Simulation summary

1. CuBe2GaS4 [I-4]: HSE computed least direct gap 3.38 eV
2. Tl2HgSnTe4 [I-42m]: r2SCAN+rVV10 volume 32.7 Å³/atom [experiment: volume 31.54 Å³/atom (175 K, diffraction)]
3. LiRh6B4 [P-6m2]: a learned potential, harmonic, on a structure that the potential relaxed and DFT didn't lowest optical phonon at Γ (negative if imaginary) by a learned potential 76 cm⁻¹, highest phonon at Γ without the LO shift by a learned potential 537 cm⁻¹, lowest phonon among the waves that double the cell (negative if imaginary) by a learned potential 36 cm⁻¹, most imaginary phonon (negative, or 0 if there is none) by a learned potential 0 cm⁻¹, top of the phonon spectrum by a learned potential 537 cm⁻¹, mean phonon frequency by a learned potential 279 cm⁻¹
4. Tl4PbTe3 [I4/mcm]: r2SCAN+rVV10 magnetic moment 0.00 μB/atom
5. CaNiAsH [P3m1]: r²SCAN formation energy -0.73 eV/atom
6. NaCdBi [F-43m]: PBEsol, Reuss's bound at 300 K Reuss bulk modulus at 300 K by PBEsol 31 GPa
7. CsAsCl6 [P1]: r2SCAN+rVV10 density 2.98 g/cm³, energy above competing phases 59 meV/atom, cohesive energy 2.57 eV/atom
8. Tb2ZnSb4 [P-4m2]: PBEsol, Reuss's bound at 300 K Reuss bulk modulus at 300 K by PBEsol 61.6 GPa